DFT results

Compound, Symmetry, System, Functional, Remark, Work function Φ [eV], measured
ScBiSb2Se3Te3, -, "Sn-for-Sb substitution (next to 2 Se and 4 Te) in a sheet, 1 in 4", DFT (PBE), doubtful, 5.4, -
CoNiGeSi, Pmn21, "(010) surface, 10.5 Å film", DFT (PBE), -, 4.7, -
HfSTe, P3m1, "two-dimensional structure, 2 layers", vdW-DF-C09, -, 4.8, -
low-temperature LaIr2Si2, -, "(100) facet, 4.1 Å film", vdW-DF-cx, -, 3.9, -
B20 CoSi, P213, "(001) surface, 11.0 Å film", optB86b-vdW, -, 4.7, CoSi (P213): work function = 4.87 eV (polycrystal)
cobalt nickel silicide Co2NiSi6, P-3m1, "(11-20) facet, 3.8 Å film", r2SCAN meta-GGA, -, 4.8, -
Ti5C2N3, C2/m, "(100) surface, 17.5 Å film", DFT (PBE), -, 4.2, -
Pd-Ni compound PdNi, R-3m, "(10-10) facet, 6.1 Å film", DFT (PBEsol), -, 5.0, -
indium niobium silicide InNbSi2, R3m, "(11-20) facet, 6.9 Å film", DFT-LDA, -, 4.6, -
scandium boride ScB2, -, "film with its surfaces parallel to the (11-20) planes, about 11 Å thick, with Al for the outermost Sc", DFT (PBE), -, 5.1, -
bcc Fe, Im-3m, "(001) facet, 18.4 Å film", DFT (PBE), -, 3.9, work function = 4.67 eV ((001) face)
cobalt nickel silicide CoNiSi4, R-3m, "(11-20) facet, 7.5 Å film", DFT (PBEsol), -, 5.0, -
Al5AsSb4, R3m, "(11-20) facet, 6.4 Å film", DFT (PBEsol), doubtful, 5.0, -
NbSSe, -, sheet, DFT (PBE), doubtful, 6.0, -
Ti2CN, P4/mmm, "(110) surface, 10.6 Å film", DFT (PBEsol), -, 3.5, -
cobalt nickel silicide CoNi2Si6, P-3m1, "(11-20) facet, 7.6 Å film", DFT (PBE), -, 4.9, -
TaTiC2, P4/mmm, "(110) surface, 8.8 Å film", r2SCAN meta-GGA, -, 3.8, -
rutile WO2, P42/mnm, "(001) surface, 6.7 Å film", DFT (PBE), -, 3.9, WO2 (P21/c): work function = 4.95 eV
Ti2Mo2CN, I-4m2, "(100) facet, 8.4 Å film", vdW-DF-C09, -, 3.6, -
PtBi2, I4/mmm, "(100) surface, 6.8 Å film", DFT (PBEsol), -, 4.4, -
Pd2GeSi, P21/m, "(010) surface, 5.2 Å film", DFT (PBEsol), -, 4.6, -
Re-Ru compound ReRu, R-3m, "(11-20) facet, 8.1 Å film", DFT (PBEsol), -, 4.5, -
hafnium nitride HfN, P63/mmc, "(10-10) facet, 10.8 Å film", DFT (PBE), -, 3.1, HfN (Fm-3m): work function = 3.7 eV
Ti3CN2, Immm, "(001) facet, 13.6 Å film", DFT (PBE), -, 3.0, -
Al2PSb, R3m, "(11-20) facet, 6.2 Å film", DFT (PBEsol), -, 5.1, -
palladium nickel silicide PdNiSi2, P21/m, "(001) facet, 5.8 Å film", DFT (PBE), -, 4.6, -
NbWS2Se2, Cm, "two-dimensional structure, 1 layer", DFT-LDA, -, 5.9, -
zirconium titanium silicide ZrTiSi2, Pmc21, "(010) facet, 5.1 Å film", DFT (PBE), -, 3.9, -
CrNbC2, P-6m2, "(11-20) surface, 7.3 Å film", DFT (PBE), doubtful, 3.8, -
Ni2HgSi, -, "(110) film, about 8 Å thick (on the ordered crystal's own axes), with Zn for the outermost Hg", DFT (PBE), -, 4.5, -
GeBiSbSe4, R3m, "two-dimensional structure, 2 layers", rSCAN, doubtful, 4.8, -
tantalum phosphide TaP, P-6m2, "(11-20) facet, 11.5 Å film", r2SCAN meta-GGA, -, 4.1, -